1. Li5F3Cl2 (space group R-3m), at 6 GPa: HSE06 hybrid DFT calculated Eg 6.4 eV
2. FePTe3, sheet, in-plane uniaxial ε = +4%, ⊥ shortest lattice translation: DFT (PBEsol) strain energy 11.48 meV atom⁻¹, uniaxial membrane stress (negative in compression) 2.355 N/m
3. rhombohedral CrZnTe2 (space group R-3m): r2SCAN meta-GGA (remark: not the ground state) average DOS within approximately ±0.2 eV of the Fermi level 0.392 states/eV per atom, ⟨vF⟩ 4.618 10⁵ m/s, spin polarisation near the Fermi level 33.80 %, largest atomic spin magnetic moment 3.316 Bohr magnetons
4. triclinic Rb6FeGe2O8 (space group P-1): PBE+U cell parameter a 6.715 angstrom, b-axis lattice constant 7.191 angstrom, c 8.088 angstrom
5. cubic SRO (space group Pm-3m): DFT (PBE) net magnetization 0.3 μB/atom; vs experiment: SrRuO3 (orthorhombic): saturation moment per atom = 0.28 μB (low temperature)
6. cubic Cs2LiInCl6 (space group Fm-3m), at 1.5 GPa: DFT (PBE) cell parameter a 10.27 angstrom, mass density 3.682 g/cc, mean nearest-neighbor separation 2.765 angstrom, average of the 6 shortest interatomic distances from the In site 2.543 angstrom
7. Sn2S3Se (space group P3m1), +1.5% biaxial strain in the (0001) plane: PBE+D3(BJ) strain along the (0001) plane normal -1.320 %
8. orthorhombic HfTi3O8 (space group Cmmm): SevenNet-l3i5 (machine-learned potential) mean atomic volume 11 A^3/atom
9. monoclinic Br2Cl3F3 (space group Cm), uniaxially strained by -3.6% along [010]: PBE+D3(BJ) (remark: doubtful) effective mass of electrons 1.01 mₑ
10. MoSTe (space group R3m), at 1 GPa: HSE06@PBE calculated minimum direct energy gap 2.022 eV
11. trigonal CdZnS2 (space group P3m1), (0001) in-plane biaxial strain of +1%: Stillinger-Weber (force field) strain energy 2.123 meV atom⁻¹, average of the two in-plane principal stresses (tension taken as positive) 1.516 GPa
12. beta-strontium disilicide: DFT (PBE) mean atomic volume 23 A^3/atom; vs experiment: volume = 22.63 Å³/atom (diffraction)